We ran PBEsol on GaAlPSb (R3m) (-1.5% biaxial strain in the (10-10) plane) and found that its lattice parameter along the a axis is 4.103 Å, its unit cell dimension c is 19.83 Å, its crystal density is 4.354 g/cm^3, its mean NN distance is 2.418 Å, its shortest bond length from P to its first coordination sphere is 2.343 Å and its maximum first-shell P–neighbour separation r_max is 2.454 Å.
When 21R-carborundum (ε_[1-100] = +0.75%, uniaxial) is calculated with PBEsol, the average volume per atom is 10.4 Å³/atom. Measurements on unstrained SiC (P3m1) find a volume of 10.35 Å³/atom (diffraction).
When HfTiSi4 (Amm2) (-1.2% uniaxial strain along [100]) is calculated with PET-OMat-S (machine-learned potential), the average volume per atom is 15.3 Å³/atom.
We ran PBEsol on monoclinic Pt4S3Se3Te2 (Pm, no. 6) (ε_[010] = +1.6%, uniaxial) and found that its lattice parameter along the a axis is 5.008 Å, its lattice parameter b is 3.809 Å, its unit cell dimension c is 12.91 Å, its crystal density is 9.232 g/cm^3, its mean NN distance is 2.468 Å and its shortest bond length from Pt to its first coordination sphere is 2.384 Å.
When rhombohedral cadmium metatitanate is calculated with LDA, the calculated energy gap is 2.96 eV. When CdTiO3 (R-3) is measured, the band gap is 4.03 eV (film, 174.85 nm, UV-Vis transmission).
We ran PET-MAD-S 1.6 (machine-learned potential) on monoclinic TiGeSi (C2/c, no. 15) (-1.6% isotropic strain within the (001) plane) and found that its strain energy Es is 5.407 meV per atom and its ⟨σ∥⟩ (tension positive) is -3.856 GPa.
When CdSb (Pbca) (+0.5% biaxial strain in the (001) plane) is calculated with vdW-DF-C09, the average volume per atom is 28.9 Å³/atom. Measurements on unstrained CdSb (Pbca) find a volume of 28.46 Å³/atom (diffraction).
We ran LDA on monoclinic Sn2SiS4 (P2_1/c, no. 14) (+4.5% strain along the [010] axis, no transverse cell relaxation) and found that its mh* (harmonic average over directions) is 1.969 m₀.
When cubic LiRuIn2 (Fm-3m, no. 225) (+4.5% isotropic strain within the (110) plane) is calculated with PBEsol, the lowest q = 0 optical phonon frequency ν_opt (minus sign if imaginary) is 96.72 cm^-1.
When gold (Au) is calculated with PET-OMAD-S (machine-learned potential), the average volume per atom is 16.9 Å³/atom. In experiments on it, the volume is 16.96 Å³/atom (diffraction).
When B6N5P (Cm) (+2% biaxial strain in the (010) plane, other dimensions held) is calculated with r2SCAN (remark: doubtful), the mh* (harmonic average over directions) is 0.317 m₀.
We ran PBEsol on an atomically thin sheet of HfZrSn2Se8 (uniaxially strained by +2.4% along a shortest lattice vector, transverse dimensions unchanged) and found that its strain energy Es is 4.739 meV per atom and its uniaxial stress (tension positive) is 1.438 N/m.